Computed values

optB88-vdW run on Ag4TiTe4 (I-42m, No. 121) finished: mean electron effective mass = 1.19 electron masses
r²SCAN run on InTiF5 (Imm2, No. 44), (010) surface plane, 4.5 Å thin film finished: electron affinity = 5.0 eV
r²SCAN run on NiPt7Al4 (Pm) finished: density = 14.92 g/cm³, mean distance to the nearest neighbour = 2.533 Å, lattice constant a = 5.346 Å, lattice constant b = 4.042 Å, lattice constant c = 7.894 Å, β of the conventional cell = 90.30 °
r²SCAN run on Ba2AgZn4Al3 (P-4m2), Pb substituting for Ag, 1 in 4 finished: substitution energy = -0.4 eV
HSE run on Nb2W2Mo3 (C2/m, No. 12), (100) surface plane, 5.0 Å thin film finished: density of states within about 0.2 eV of the Fermi level = 0.928 states/eV per atom
GGA-PBEsol run on LuNiAl2 (Cmcm, No. 63), (001) surface plane, 10.2 Å thin film finished: work function = 4.1 eV
HSE12s run on CuTa2O6 (copper(II) tantalate) (P-1, No. 2), (001) surface plane, 11.9 Å thin film (remark: not the ground state) finished: net magnetic moment = 0.1 μB per atom
r²SCAN run on Cr3Si-type triniobium aluminide, Ga substitutional on Al, 12.5% Ga substitution finished: lattice constant a = 5.179 Å, change in volume per atom = -0.307 %
r²SCAN run on Hf2PtGe2 (C2/m, No. 12), (010) surface plane, 4.0 Å thin film finished: work function = 4.4 eV
HSEsol run on Li4CuNCl2 (Immm, No. 71), (100) surface plane, 3.6 Å thin film finished: electron affinity = 2.3 eV
GAM run on Mg4Y5Ag (P4/mmm, No. 123), La substitutional on Y (site 3 of 3), 1 of 20 replaced (remark: doubtful: it includes the strain energy of another functional's geometry) finished: substitution energy = 0.0 eV
HSE run on Zr2PdAu3 (P4mm, No. 99) finished: density of states within about 0.4 eV of the Fermi level = 0.278 states/eV per atom
HSE run on Y8RuCu2 (C2/m, No. 12), (110) surface plane, 9.6 Å thin film finished: density of states within about 0.2 eV of the Fermi level = 0.866 states/eV per atom
MACE-MPA-0 (machine-learned potential) run on LiBaOH (P4/nmm), neutral O vacancy, 32-atom cell, from the pure elements finished: formation energy = 6.6 eV
BEEF-vdW run on RhPd3 (Pm-3m, No. 221), neutral antisite Rh on the Pd sublattice, periodic cell with 32 atoms finished: density of states within about 0.4 eV of the Fermi level = 1.805 states/eV per atom
HSE run on MgLaNi2As2 (P-3m1), (10-10) surface, 10.7 Å film (remark: doubtful: it includes the strain energy of another functional's geometry) finished: surface energy = 1.4 J/m²
HISS run on Mg2MnNi3 (P63/mmc, No. 194), (10-10) surface plane, 8.4 Å thin film finished: density of states within about 0.2 eV of the Fermi level = 0.266 states/eV per atom, spin polarisation near the Fermi level = -21.36 %, largest spin moment on one atom = 4.031 μB
GGA-PBEsol run on Cu2HgSiSeTe3 (Cm, No. 8), Cd substitutional on Hg, 1 of 4 replaced finished: density of states within about 0.4 eV of the Fermi level = 0.096 states/eV per atom
r²SCAN run on AlZrTaO6 (P42nm) finished: computed smallest direct gap = 3.335 eV
GGA-PBEsol run on PbFCl-type calcium hydride chloride, O substitutional on Cl, 1 of 16 replaced finished: computed widest gap near the Fermi level = 3.227 eV, computed gap between filled and empty levels = 0.222 eV
HISS run on Ti3Nb2Ru5 (P4/mmm), (101) surface, 9.0 Å film finished: work function = 3.8 eV
DFT-LDA run on BaCdOSe (P63mc) finished: computed widest gap near the Fermi level = 1.361 eV, computed gap between filled and empty levels = 1.361 eV
GGA-PBEsol run on Zr3Ti2Zn, (110) film, about 9 Å thick, with Hf for the outermost Ti finished: spin polarisation near the Fermi level = -5.87 %, largest spin moment on one atom = 0.156 μB
r²SCAN run on SnSi6 (Cm, No. 8), neutral Sn vacancy (site 1 of 2), periodic cell with 42 atoms (remark: doubtful) finished: net spin moment of the cell = 0.342 μB, largest spin moment on one atom = 0.035 μB
GGA-PBEsol run on SrAuAs (P-6m2) finished: density of states within about 0.4 eV of the Fermi level = 0.177 states/eV per atom
vdW-DF-cx run on YZrGe (P4/nmm, No. 129), (100) surface plane, 12.4 Å thin film finished: work function = 2.8 eV
GGA-PBEsol run on BiSeI (bismuth selenoiodide) (Pnma, No. 62), (010) surface plane, 4.2 Å thin film finished: electron affinity = 4.2 eV [observed: BiSeI (Pnma): electron affinity = 4.1 eV (film, UPS ionisation energy minus the measured optical gap)]
r²SCAN run on Pd3Ni3Ag2Sn4 (P2/m, No. 10), neutral Pd vacancy (11-fold site), periodic cell with 24 atoms finished: mean outward shift of the defect site's first shell of neighbours = -0.062 Å, largest shift of a host atom = 0.167 Å
r²SCAN run on VPt7 (I4/mmm, No. 139), (100) surface plane, 9.7 Å thin film finished: density of states within about 0.2 eV of the Fermi level = 0.976 states/eV per atom, spin polarisation near the Fermi level = 21.64 %, largest spin moment on one atom = 1.881 μB
HSE run on LuO2 (C2/m, No. 12) finished: computed widest gap near the Fermi level = 5.903 eV, computed gap between filled and empty levels = 5.903 eV
rVV10 run on Rb3SbF6 (R3), Hf substituting for Sb, 1 in 4 (remark: doubtful) finished: net spin moment of the cell = 0.245 μB, largest spin moment on one atom = 0.014 μB
r²SCAN run on In3Ga3As2Sb4 (Pmm2), Si substituting for Ga (site 1 of 3), 1 in 6 (remark: doubtful) finished: substitution energy = 1.3 eV